DFT (PBE) run on orthorhombic O4SnTi (space group Cmmm) finished: V/N = 11.6 Å^3/atom
rigid-ion Morse (force field) run on tetragonal GeO4Sn (space group I4_1/a) finished: V/N = 10.9 Å^3/atom
DFT-LDA run on monoclinic CdMg2O4Zn (space group Pm) finished: V/N = 12.6 Å^3/atom
DFT-LDA run on trigonal I2Zn (space group P-3m1) finished: V/N = 28.4 Å^3/atom
PET-OMAD-S (machine-learned potential) run on PtPdSi2 (space group Pmn21) finished: V/N = 14.7 Å^3/atom
DFT (PBE) run on rhombohedral Li2NbO6Ta (space group R3) finished: V/N = 10.8 Å^3/atom
PET-OMAD-S (machine-learned potential) run on HgIn2Te4 (space group I-42m) finished: V/N = 34.1 Å^3/atom; vs experiment: HgIn2Te4 (I-4): volume 33.81 Å³/atom (diffraction)
PET-OMat-S (machine-learned potential) run on cubic Si3Sn5 (space group P-43m) finished: V/N = 30.0 Å^3/atom
PBEsol+D3 run on In4AlAs3PSb (space group P1) finished: V/N = 27.4 Å^3/atom
PET-OMat-S (machine-learned potential) run on monoclinic AlBP4Sc2 (space group Cm) finished: V/N = 19.3 Å^3/atom
SevenNet-l3i5 (machine-learned potential) run on tetragonal CoIn2Ni (space group P4/mmm) finished: V/N = 15.6 Å^3/atom
MEAM (force field) run on hexagonal CuNi (space group P-6m2) finished: V/N = 11.4 Å^3/atom
GFN1-xTB (tight binding) run on Al3InPAs3 (space group Amm2) finished: V/N = 22.6 Å^3/atom
DFT (PBE) run on BaCoMnGe2 (space group Fdd2) (remark: doubtful) finished: V/N = 20.9 Å^3/atom
SevenNet-0 (machine-learned potential) run on monoclinic AlAs3Ga3N (space group Cm) finished: V/N = 20.2 Å^3/atom
DFT (PBEsol) run on TiGeO4 (space group I41/a) finished: V/N = 9.4 Å^3/atom